Computed values

ordered SnS1.5Se0.5 (space group Ima2, No. 46) (ε_biax = +2% in the (001) plane) was studied in PBE+D3, where its me* equals 0.39 mₑ.
corundum-type Ga2O3 (uniaxial [0001] strain of +2%, laterally clamped) was studied in DFT-PBEsol, where its me* equals 0.22 mₑ. In the lab, Ga2O3 (alpha (corundum, rhombohedral), R-3c) shows an electron mass of 0.297 m_e (film, in the basal plane, infrared ellipsometry).
ordered Mg0.25Zn0.75O (space group P3m1, No. 156) (ε_biax = +1.6% in the (0001) plane) was studied in WC, where its me* equals 0.19 mₑ.
Within AM05, demicheleite-(I) (BiSI) (space group Pnma, No. 62) is found to have a me* of 0.32 mₑ.
Within DFT-PBEsol, HfAl2SrO6 (space group Imm2, No. 44) is found to have a me* of 1.11 mₑ.
ordered Sn0.0625Si0.4375Ge0.5 (space group Pm, No. 6) was studied in DFT-PBE (remark: doubtful), where its me* equals 0.25 mₑ.
Within PBEsol+D3(BJ), AlB3N4 (space group Imm2, No. 44) is found to have a me* of 0.66 mₑ.
TiZrPbCaO6 (space group P4mm, No. 99) was studied in DFT-PBEsol (remark: doubtful), where its me* equals 0.78 mₑ.
W3MoSe8 (space group Imm2) (-2.25% biaxial strain in the (010) plane) was studied in GFN1-xTB (tight binding) (remark: doubtful), where its me* equals 0.54 mₑ.
Zn5MgO6 (space group Cm, No. 8) was studied in DFT-PBEsol, where its me* equals 0.18 mₑ.
TiSi2O6 (space group C222, No. 21) (ε_biax = -1.5% in the (001) plane) was studied in DFT-r2SCAN (remark: doubtful), where its me* equals 3.79 mₑ.
Within PBE+U, Ba2TiSnO6 (space group P4/mmm) (at 8 GPa) is found to have a me* of 0.40 mₑ.
TiWO5 (space group Pmc21) (+2% biaxial strain in the (001) plane) was studied in DFT-PBE, where its me* equals 1.35 mₑ.
ordered YSc0.5Al0.5N2 (space group Pmm2, No. 25) was studied in DFT-PBE, where its me* equals 0.45 mₑ.
Within DFT-PBE, ordered Sn0.2Si0.8C (space group Imm2, No. 44) is found to have a me* of 0.30 mₑ.
Within DFT-PBE, AlRbO2 (space group Fd-3m, No. 227) (ε_biax = -1.5% in the (110) plane) is found to have a me* of 0.39 mₑ.
ordered Ge1.5Si1.5N4 (space group Pm, No. 6) was studied in WC, where its me* equals 0.42 mₑ.
TaScSn2O6 (space group Fm-3m, No. 225) (external pressure of 10 GPa) was studied in DFT-PBEsol, where its me* equals 0.23 mₑ.
SnCd2MgS4 (space group P3m1, No. 156) was studied in DFT-PBE, where its me* equals 0.82 mₑ.
Within WC, SnZrBa2O6 (space group P4/mmm, No. 123) (+0.5% uniaxial strain parallel to [100]) is found to have a me* of 0.29 mₑ.
TaLi5O5 (space group C2/m, No. 12) was studied in vdW-DF-cx (remark: doubtful), where its me* equals 0.98 mₑ.
Within DFT-PBEsol, SnGeSi2O8 (space group Cmmm) is found to have a me* of 0.30 mₑ.
Within DFT-PBE, ordered Sc0.75In0.25N (space group C2/m, No. 12) (ε_biax = +0.8% in the (100) plane) is found to have a me* of 0.48 mₑ.
Within PBE+D3(BJ), BeBrCl (space group Ima2, No. 46) (+2% uniaxial strain parallel to [001]) is found to have a me* of 0.41 mₑ.
HfGeSiO6 (space group P2, No. 3) was studied in DFT-PBEsol, where its me* equals 0.64 mₑ.
Nb2SrSn3O9 (space group P-3m1, No. 164) was studied in DFT-PBEsol (remark: doubtful), where its me* equals 0.43 mₑ.
Mg2GaAl3O8 (space group Cm) (+1.5% uniaxial strain along [010]) was studied in DFT-PBEsol, where its me* equals 0.33 mₑ.
ZrTiO4 (space group Cmmm) (-0.5% biaxial strain in the (001) plane) was studied in DFT (LDA) (remark: doubtful), where its me* equals 0.89 mₑ.
Within vdW-DF-cx, calcite-type ScBO3 (space group R-3c, No. 167) (shear strain of +2.4% between the [0001] and [1-100] directions) (remark: doubtful) is found to have a me* of 1.37 mₑ.
Within GLLB-SC, Sn3GeO4 (space group C2/m) (at 3 GPa) is found to have a me* of 0.35 mₑ.
TiLi4O4 (space group Cmcm, No. 63) was studied in PBE+U (remark: doubtful: the k-points may have missed a band edge, or a crossing of bands), where its me* equals 2.25 mₑ.
Within DFT-r2SCAN, MgTe (space group P6_3mc, No. 186) (external pressure of 1.5 GPa) is found to have a me* of 0.20 mₑ.